Calculated properties

| crystal | space group | functional | result |
|---|---|---|---|
| Gd$_{2}$O$_{5}$Zr | Cmcm | PBEsol ΔSCF, scaled to measurement | estimated energy of Ce³⁺'s lowest 4f-5d absorption 3.27 eV |
| Cl$_{2}$Zr | P6$_{3}$/mmc | HSE | calculated least direct gap 2.00 eV |